We ran DFT (PBEsol) on anti-NiAs-type niobium(III) nitride (biaxially strained by +1% in the (0001) plane) and found that its intrinsic resistivity at 300 K is 15.0 μΩ cm. Experiment gives unstrained NbN (phase not stated) a resistivity of 78 μΩ cm.
We ran DFT (PBE) on B1 tantalum(IV) carbide (biaxially strained by +1.6% in the (001) plane) and found that its ħω_p,c is 8.229 eV, its ⟨ρλ⟩ (orientational average) is 7.027 10⁻¹⁶ Ω m², its in-plane ρ0 × λ (⊥ c) is 7.048 10⁻¹⁶ Ω m² and its ρλ along the c-axis is 6.983 10⁻¹⁶ Ω m². In the lab, unstrained TaC (Fm-3m) shows a plasma energy of 7.9 eV (fit to optical phase data).
When BaF2 [Fm-3m] (on the lattice of PbF2) is calculated with DFT (PBE), the electron effective mass is 0.48 mₑ.
We ran MACE-MPA-0 (machine-learned potential) on CaSi2 [Fm-3m] and found that its total-energy difference E − E_R-3m is 943.2 meV per atom.
When B1 potassium iodide is calculated with PBE+D3(BJ), the V/N is 43.1 A^3/atom. Experiment gives it a volume of 43.78 Å³/atom (diffraction).
We ran r2SCAN meta-GGA on rock-salt yttrium monoarsenide (remark: without LO-TO splitting) and found that its ω_max(Γ) is 176 cm^-1.
We ran r2SCAN+D3(BJ) on MgO [Fm-3m] (+2.4% biaxial strain in the (001) plane) and found that its E_strained − E_unstrained is 11.66 meV per atom and its half-trace of the in-plane stress tensor (compression negative) is 7.843 GPa.
We ran DFT (PBEsol) on NbTa2CN2 [P-6m2] (fixed NbW2CN2 cell) and found that its ρph(300 K) in the ab plane is 12.34 μΩ cm, its c-axis resistivity due to electron-phonon scattering at 300 K is 48.02 μΩ cm, its λ is 0.264 and its mean free path le of conduction electrons at 300 K is 8.845 nm.
We ran DFT (PBEsol) on GaBNP [P3m1] (+1.5% biaxial strain in the (0001) plane) and found that its elastic stiffness constant C13 is 43.50 GPa, its elastic stiffness constant C33 is 418.4 GPa, its elastic stiffness constant C44 is 83.69 GPa, its E_strained − E_unstrained is 6.438 meV per atom, its half-trace of the in-plane stress tensor (compression negative) is 5.932 GPa and its polycrystalline Poisson's ratio ν (Hill average) is 0.195.
When HgZn2SSe2 [I-4m2] is calculated with DFT (PBEsol), the elastic stiffness constant C13 is 54.81 GPa, the elastic stiffness constant C33 is 84.31 GPa, the elastic stiffness constant C44 is 31.84 GPa, the polycrystalline Poisson's ratio ν (Hill average) is 0.337, the longitudinal sound speed in the polycrystalline material is 3.920 km s⁻¹ and the isotropic aggregate VS is 1.942 km s⁻¹.
We ran DFT (PBE) on CdPdF6 [R-3] and found that its V/N is 14.9 A^3/atom. Measurements on CdPdF6 (R-3) find a volume of 13.40 Å³/atom (diffraction).
We ran DFT (PBEsol) on delafossite copper indium oxide [R-3m] and found that its elastic stiffness constant C33 is 341.1 GPa, its elastic stiffness constant C44 is 17.97 GPa, its polycrystalline Poisson's ratio ν (Hill average) is 0.374, its longitudinal sound speed in the polycrystalline material is 5.369 km s⁻¹, its isotropic aggregate VS is 2.406 km s⁻¹ and its Debye characteristic temperature from elastic data is 338.9 K.